Calculated properties

Formula & Space group & Case & Method & Calculated VBM–CBM gap [eV] & experiment \\
\hline
CrY2CaO6 & #148 & biaxial ε_∥ = -2%, (0001) plane & BLYP & 0.00 & - \\
ZrHf2SiO8 & #25 & - & r2SCAN meta-GGA & 2.44 & - \\
NiLiO2 & #123 & lattice fixed to that of LiTiO2 & DFT (PBEsol) & 0.00 & unstrained NiLiO2 (R-3m): band gap 0.4 eV (powder) \\
NiFeSr2O6 & #123 & sheared by +2.25% between the [001] and [100] axes & DFT (PBE) & 0.00 & - \\
SnSe2 & I-42d & - & HSE06 hybrid DFT & 1.93 & SnSe2 (phase not stated): band gap 1.0 eV (single crystal, indirect, forbidden transitions, optical absorption) \\
NaCl-type AgCl & - & - & HSE06 hybrid DFT & 2.40 & band gap 3.2 eV (298 K) \\
InNbSr2O6 & #225 & 4.5 GPa & HSE06@PBE & 5.73 & - \\
Ta2La3N3O4 & #119 & ε = -2.25% along [110], all other strain components zero & DFT (PBEsol) & 0.00 & - \\